{"formula": "AgInGeO4", "sg": "I-4", "case": "(100) surface, 8.1 Å film", "xc": "DFT-PBEsol", "surface energy σ [J/m^2]": 0.72}
{"formula": "Sc2Zr2N3", "case": "(001) film, about 11 Å thick (on the ordered crystal's own axes), with Hf for the outermost Zr", "xc": "DFT (LDA)", "work function φ [eV]": 3.82}
{"formula": "MgZn3Se3Te", "sg": "R3m", "case": "(11-20) surface, 4.1 Å film", "xc": "hybrid DFT (HSE06)", "theoretical electronic band gap [eV]": 3.45}
{"formula": "tetragonal Bi4Hf5", "sg": "I4/m", "case": "(0 0 1) surface, 7.6 Å film", "xc": "DFT (r2SCAN)", "mean nearest-neighbor separation [Å]": 2.941, "slab thickness d between the centres of the outermost atoms [Å]": 6.564, "shortest interatomic contact [Å]": 2.914}
{"formula": "MnIr2Al4", "sg": "R-3m", "case": "(0001) surface, 20.1 Å film", "xc": "MACE-MPA-0 (machine-learned potential)", "surface energy σ [J/m^2]": 1.62}
{"formula": "trigonal NiLaO6At", "sg": "P312", "case": "neutral H interstitial (H_i), 27-atom cell", "xc": "SCAN0", "theoretical occupied-unoccupied gap [eV]": 1.920, "net spin magnetization integrated over the cell [μB]": 1}
{"formula": "hexagonal InTi2", "sg": "P63/mmc", "xc": "DFT-PBEsol", "DOS within ~0.2 eV of E_F [states/eV per atom]": 1.341, "isotropic shear modulus μ (Hill approximation) [GPa]": 53.57, "Young's modulus (Voigt–Reuss–Hill average) [GPa]": 139.3, "C11 [GPa]": 196.6, "C12 [GPa]": 113.6, "C13 [GPa]": 48.90}
{"formula": "orthorhombic Pd3Ca2", "sg": "Cmce", "case": "(1 1 0) surface, 7.0 Å film", "xc": "DFT (r2SCAN)", "work function φ [eV]": 3.58}
{"formula": "monoclinic Al2Ga3InN6", "sg": "C2", "case": "C atom occupying a N lattice site (CN) (site 1 of 3), 1 in 18", "xc": "r2SCAN+D3(BJ)", "net spin magnetization integrated over the cell [μB]": 1, "highest spin magnetic moment among all atomic sites [μB]": 0.384}
{"formula": "ordered In0.25Ga0.75Se", "case": "neutral vacancy on the Se sublattice (VSe) (site 2 of 4) in a sheet, 32-atom cell", "xc": "r2SCAN+rVV10", "remark": "doubtful", "electron affinity χ [eV]": 4.62}
{"formula": "monoclinic La6SbBi2As3", "sg": "C2", "xc": "PET-OMAD-S (machine-learned potential)", "ΔH_f [eV atom⁻¹]": -1.15}
{"formula": "orthorhombic CoTiGe", "sg": "Pnma", "case": "Si atom occupying a Ge lattice site (SiGe), 1 in 8", "xc": "DFT (r2SCAN)", "energy of substitution [eV]": -0.61}
{"formula": "MgCu2", "sg": "P63/mmc", "xc": "r2SCAN+D3(BJ)-ATM", "volume per atom [A^3/atom]": 13.8, "observed": "MgCu2 (Fd-3m): volume = 14.42 Å³/atom (diffraction)"}
{"formula": "Ga7N2P2As3", "sg": "P1", "case": "C substituting for N (site 2 of 2), 1 in 4", "xc": "hybrid DFT (HSE06)", "remark": "doubtful: it includes the strain energy of another functional's geometry", "energy of substitution [eV]": 1.99}
{"formula": "orthorhombic CuZrHfSi4", "sg": "Cmcm", "case": "(0 0 1) surface, 7.3 Å film", "xc": "DFT (r2SCAN)", "surface energy σ [J/m^2]": 1.84}
{"formula": "rhombohedral Sc2SbTe", "sg": "R-3m", "case": "(11-20) surface, 8.2 Å film", "xc": "DFT (LDA)", "work function φ [eV]": 4.00}